{"formula": "Ga₂MgY₂", "sg": "P4/mbm", "xc": "DFT-r2SCAN", "bulk modulus [GPa]": 67}
{"formula": "Li2Ca3Zn2P4", "sg": "P-3m1", "xc": "r2SCAN+rVV10", "bulk modulus [GPa]": 64}
{"formula": "Li₄NbO₁₂Ta₃", "sg": "R3", "xc": "DFT-r2SCAN", "bulk modulus [GPa]": 129}
{"formula": "ordered ZnTe₀.₅S₀.₅", "sg": "R3m", "xc": "r2SCAN+rVV10", "bulk modulus [GPa]": 62}
{"formula": "CeIrPt2B", "sg": "P4mm", "xc": "DFT-r2SCAN", "bulk modulus [GPa]": 206}
{"formula": "MnN", "sg": "F4̄3m", "xc": "DFT-r2SCAN", "bulk modulus [GPa]": 157, "experimental value": "MnN (I4/mmm): bulk modulus = 173 GPa (powder, X-ray diffraction in a diamond anvil cell)"}
{"formula": "Sr2Pd4As3", "sg": "I-4m2", "xc": "DFT-r2SCAN", "bulk modulus [GPa]": 92}
{"formula": "half-Heusler BiPtY", "xc": "r2SCAN+rVV10", "bulk modulus [GPa]": 101}
{"formula": "Ta₃Ti", "sg": "Immm", "xc": "DFT-r2SCAN", "bulk modulus [GPa]": 165}
{"formula": "In₂Se₃", "sg": "Cc", "xc": "r2SCAN+rVV10", "bulk modulus [GPa]": 28, "experimental value": "In2Se3 (beta' (monoclinic, layered), C2/m): bulk modulus = 41.7 GPa (powder, synchrotron XRD in diamond anvil cell)"}
{"formula": "HfO₄Sn", "sg": "P2/c", "xc": "r2SCAN+U", "bulk modulus [GPa]": 198}
{"formula": "Gd2W3O12", "sg": "Pbcn", "xc": "r2SCAN+U", "bulk modulus [GPa]": 34}
{"formula": "Fe₈Ni", "sg": "I4/mmm", "xc": "DFT-r2SCAN", "bulk modulus [GPa]": 185}
{"formula": "Na3MgTl4", "sg": "I4/mmm", "xc": "DFT-r2SCAN", "bulk modulus [GPa]": 25}
{"formula": "SrGa2P2", "sg": "R-3m", "xc": "r2SCAN+rVV10", "bulk modulus [GPa]": 69}
{"formula": "Ba₃Hf₂O₇", "sg": "I4/mmm", "xc": "DFT-r2SCAN", "bulk modulus [GPa]": 135}
{"formula": "hexagonal AlCe₃", "xc": "DFT-r2SCAN", "bulk modulus [GPa]": 37}
{"formula": "Ca₄Cu", "sg": "C2/m", "xc": "DFT-r2SCAN", "bulk modulus [GPa]": 21}
{"formula": "rock-salt LuS", "sg": "Fm-3m", "xc": "DFT-r2SCAN", "bulk modulus [GPa]": 111}
{"formula": "NiO₆Pt₃", "sg": "Pbam", "xc": "r2SCAN+U", "bulk modulus [GPa]": 223}
{"formula": "Ag₂CaGeS₄", "sg": "P4̄2m", "xc": "DFT-r2SCAN", "bulk modulus [GPa]": 53}
{"formula": "AgCl₆IrK₂", "sg": "P3̄m1", "xc": "r2SCAN+rVV10", "bulk modulus [GPa]": 17}
{"formula": "LiRhAl3", "sg": "Cmcm", "xc": "r2SCAN+rVV10", "bulk modulus [GPa]": 125}
{"formula": "C₂CaNiO₆", "sg": "R3̄", "xc": "r2SCAN+U", "bulk modulus [GPa]": 109}